- SrTa2Ir2 (space group I4/mmm), (001) facet: r²SCAN (remark: on (001), C next to Ir and Sr, H to Ir) CH4 dissociation barrier relative to the adsorbed molecule at the r2SCAN level 1.25 eV, dissociative adsorption barrier of gas-phase CH4 (r2SCAN) 1.129 eV, r2SCAN saddle-point energy for CH4 dissociation 1.13 eV
- Sr3FeN3 (space group P63/m), (0001) facet: r²SCAN (remark: on (0001), N next to Sr, H to N) dissociative chemisorption energy of NH3 with fragments on neighbouring sites at the r²SCAN level -1.88 eV
- wulfenite (lead(II) molybdate): r2SCAN+rVV10 enthalpy of formation -2.0 eV per atom; vs experiment: formation enthalpy = -1.817 eV/atom (wulfenite, 298.15 K)
- Li3OsO4 (space group Cmmm): r2SCAN, for its lowest face surface formation energy per unit area 0.54 J/m^2, E_vac − E_VBM for this surface 2.52 eV
- CsGaSe3 (space group P21/c): r2SCAN+rVV10 V/N 32 Å³ per atom; vs experiment: volume = 32.34 Å³/atom (diffraction)
- Rh3Te2 (space group Cmcm): r²SCAN bulk modulus 162 GPa
- Sc2OsIr (space group Fm-3m): PBEsol calculated density 12.20 g/cm³, energy above the convex hull of competing phases 17 meV atom⁻¹, density of states at the Fermi energy 0.49 per eV per atom
- Ir4ZnGa3 (space group P4/mmm), (001) facet: RPA, on RPBE's structures CO adsorption energy (RPA) -0.88 eV
- AgZn2InS4 (space group I-4): r2SCAN+rVV10 rigidity modulus 23 GPa, Young's modulus of elasticity 63 GPa
- CdGa2GeN4 (space group I-42m): r²SCAN rigidity modulus 91 GPa, Young's modulus of elasticity 234 GPa
- Sr3Pd2O5 (space group Immm): r²SCAN net magnetic moment μ 0.0 Bohr magnetons per atom
- Ta4NiAl (space group P4/mcc), (221) facet, without spin polarization: r²SCAN surface formation energy 2.8 J/m^2
- δ-TaNi3, (010) facet, without spin polarization: r²SCAN surface formation energy 2.5 J/m^2
- alpha-Ga4GeO8, start: r²SCAN: GW (G₀W₀@r2SCAN) calculated band gap 5.0 eV
- MnGa35N36 (space group Cm): r²SCAN (remark: the magnetic order is undecided) net magnetic moment μ 0.1 Bohr magnetons per atom
- BiScO4 (space group P2/c), (100) facet: r²SCAN surface formation energy 1.1 J/m^2
- Lu2O2S (space group P-3m1), (01-11) surface: r2SCAN+rVV10 electron affinity χ from a semilocal functional 2.25 eV, semilocal ionization energy 5.73 eV
- Hf2B3 (space group Cmcm), (010) facet: r2SCAN+rVV10 surface formation energy 2.5 J/m^2
- wurtz-stannite Li2CdSnS4: r²SCAN net magnetic moment μ 0.0 Bohr magnetons per atom
- Ba2NiSn6 (space group Amm2): r²SCAN bulk modulus 44 GPa
- YNiCuSi2 (space group I-4m2), (112) surface, no spin: r²SCAN work function 4.3 eV
- Fe2Co13 (space group P-1): r2SCAN+rVV10 enthalpy of formation 0.0 eV per atom
- Sr8Cr7WO32 (space group P1): r²SCAN V/N 14 Å³ per atom
- zincblende magnesium telluride: r²SCAN minimum surface energy among terminations of the (001) plane 0.566 J/m^2
- UHfNb2C4 (space group P2/m): r²SCAN enthalpy of formation -0.7 eV per atom
- chalcopyrite copper gallium telluride, pair: Cu Ga: PET-MAD, in a cluster expansion on structures that the potential relaxed and DFT didn't critical temperature for disordering predicted by a machine-learned interatomic potential's cluster expansion 1310 K, temperature of complete disorder from a cluster expansion fitted to a machine-learned potential 1390 K, antisite fraction at 1000 K from an MLIP-based cluster expansion 0.2 %, chemical ordering energy from a cluster expansion fitted to a machine-learning potential 69 meV atom⁻¹
- Sr2Ga2O5 (space group Pbca), interstitial Ga: a hydrogen-like model (on r2SCAN's band mass) (remark: a hydrogen-like estimate) donor ionization energy ΔED from the conduction band edge 0.04 eV
- MoTc2B (space group Cmcm), (041) facet: r²SCAN surface formation energy 3.3 J/m^2
- Hg3In2Se6 (space group R3), (02-21) facet: r2SCAN+rVV10 (remark: perhaps lowered by a distortion) surface formation energy 0.4 J/m^2
- fcc iridium (space group Fm-3m), (111) facet: r²SCAN (remark: on (111)) H2O dissociation barrier relative to the adsorbed molecule at the r2SCAN level 0.86 eV, dissociative adsorption barrier of gas-phase H2O (r2SCAN) 0.45 eV, dissociative chemisorption energy of H2O with fragments on neighbouring sites at the r²SCAN level -0.04 eV, r2SCAN saddle-point energy for H2O dissociation 0.453 eV
- Ni9GaB8 (space group Cmcm): r²SCAN rigidity modulus 98 GPa, Young's modulus of elasticity 261 GPa
- spinel MgAl5O7N (space group R3m): r²SCAN net magnetic moment μ 0.0 Bohr magnetons per atom